At the rVV10 level, Bi2CdS4 (C2/m) shows a unit-cell parameter a of 13.317 angstrom, a b-axis length of 4.054 angstrom, a lattice parameter c of 14.751 angstrom and an angle between the a and c axes of 116.61 deg. Measurements on Bi2CdS4 (C2/m) find a = 13.12, b = 3.986, c = 14.623 Å (single crystal, 296.2 K, single-crystal X-ray diffraction, on the paper's own axes). At the HSE06 level, RbClO3 (R3m, No. 160) shows a computed bandgap energy of 7.19 eV. According to r2SCAN0, Mn2Mo3O8 (P63mc, No. 186) has a computed bandgap energy of 3.65 eV. According to HSE06, CsCu2I3 (Cmcm, No. 63) has a computed bandgap energy of 3.47 eV. At the PBE+D3 level, Na2Mg(CO3)2 (R-3) shows a volume of 10.5 Å3/atom. In the lab, Na2Mg(CO3)2 (R-3) shows a volume of 10.54 Å³/atom (diffraction). At the LDA level, PbVO3Cl (Pnma) shows a unit-cell parameter a of 9.850 angstrom, a b-axis length of 5.183 angstrom and a lattice parameter c of 6.972 angstrom. Experimentally, PbVO3Cl (Pnma) has a = 10.058, b = 5.289, c = 7.187 Å (single crystal, 298 K, single-crystal X-ray diffraction, on the paper's own axes). According to r2SCAN, PrAlO3 (R-3c, No. 167) (geometry optimized at the r²SCAN+rVV10 level) has a high-frequency dielectric constant of 4.30. According to PBE+D3, haydeeite (Cu3Mg(OH)6Cl2) has a sound velocity, longitudinal of 4.97 km/s, a shear sound velocity of 2.82 km/s and a Θ_D of 419 K. At the r2SCAN0 level, Tl2SnS3 (C2/m, No. 12) shows a formation energy from the elements of -0.53 eV per atom. At the RPBE level, aragonite-type PbCO3 shows a formation energy from the elements of -1.29 eV per atom. Experiment gives PbCO3 (Pnma) a formation enthalpy of -700 kJ/mol (cerussite, 298 K). According to AM05, A15 Mo3Si has a bulk elastic modulus of 272 GPa. At the B3LYP level, CsCl-type TlBr (Pm-3m) shows an elastic constant C33 of 34.0 GPa, an elastic constant C44 of 2.5 GPa and an elastic constant C66 of 2.5 GPa. When TlBr (Pm-3m) is measured, the C44 is 7.48 GPa (single crystal, 300 K).